DFT results

Crystal & Space group & Method & Volume [A^3/atom] & experiment \\
\hline
Pd$_{3}$Sn$_{4}$ & No. 12 & GGA-PBEsol & 21 & - \\
Hf$_{3}$TiCr$_{2}$Si$_{4}$ & No. 38 & GGA-PBEsol & 15 & - \\
Ta2VN3 & R32 & TM & 10 & - \\
Ti4Nb3WCu4 & I4mm & r²SCAN & 15 & - \\
magnesium titanate perovskite & No. 62 & BEEF-vdW & 10 & MgTiO3 (R-3): volume 10.25 Å³/atom (diffraction) \\
InAl$_{2}$P$_{2}$Sb & No. 119 & GGA-PBEsol & 25 & - \\
ordered ZnSe$_{0.6}$Te$_{0.4}$ & No. 160 & GGA-PBEsol & 25 & - \\
HfSnS4 & C2/c & PET-OMAD-S+D3(BJ) (machine-learned potential) & 21 & - \\
L21 TiPd$_{2}$In & - & r²SCAN & 16 & - \\
ZrS$_{2}$Br$_{2}$ & No. 2 & r2SCAN+D3(BJ) & 26 & - \\
AgLiMnAsTe$_{4}$ & No. 82 & GGA-PBEsol & 30 & - \\
CdZn$_{4}$Se$_{2}$Te$_{3}$ & No. 160 & HSE & 28 & - \\
Ru$_{5}$Ni$_{3}$ & No. 187 & SevenNet-0 (machine-learned potential) & 13 & - \\
YbOBr (ytterbium oxybromide) & No. 129 & rVV10 & 20 & volume 19.84 Å³/atom (diffraction) \\
Au$_{5}$Zn$_{4}$Ge & No. 123 & GGA-PBEsol & 16 & - \\
Zn$_{2}$In$_{2}$PNO$_{2}$ & No. 6 & r²SCAN & 16 & - \\
Ru$_{3}$Al$_{2}$Ge & No. 10 & GGA-PBEsol & 13 & - \\
TaO2 & P21/c & MACE-MPA-0 (machine-learned potential) & 12 & TaO2 (I41/a): volume 11.31 Å³/atom (diffraction) \\
CeNiAl$_{3}$Si & No. 8 & PET-OMat-S (machine-learned potential) & 17 & - \\
MnCoFe$_{2}$Pd$_{6}$Ni$_{6}$ & No. 107 & PET-OMat-S (machine-learned potential) & 13 & - \\
Co$_{3}$IrPt$_{4}$Si$_{4}$ & No. 121 & r²SCAN & 13 & - \\
NbGa & I41/amd & GGA-PBEsol & 16 & - \\
Co$_{3}$Tl$_{2}$O$_{8}$ & No. 12 & r²SCAN & 11 & - \\
Na$_{3}$AsS$_{4}$ (sodium thioarsenate) & No. 31 & r²SCAN & 27 & - \\
TiCuSb & No. 139 & PET-MAD-S 1.6 (machine-learned potential) & 17 & - \\
HgZn$_{2}$SSe$_{2}$ & No. 8 & MACE-MPA-0 (machine-learned potential) & 25 & - \\
Sr$_{3}$CaPd$_{4}$Cu$_{2}$Ge$_{6}$ & No. 8 & GGA-PBEsol & 20 & - \\
SrCaCu$_{2}$As$_{2}$ & No. 164 & SevenNet-0 (machine-learned potential) & 21 & - \\
HfZr$_{2}$N & No. 166 & GGA-PBEsol & 17 & - \\
HfAg$_{3}$ & No. 129 & GGA-PBEsol & 18 & - \\
ScIn$_{2}$N$_{3}$ & No. 71 & PET-OMat-S (machine-learned potential) & 13 & - \\
Mg$_{8}$Pt$_{4}$Pd$_{2}$ZnIn & No. 10 & PET-MAD-S 1.6 (machine-learned potential) & 16 & - \\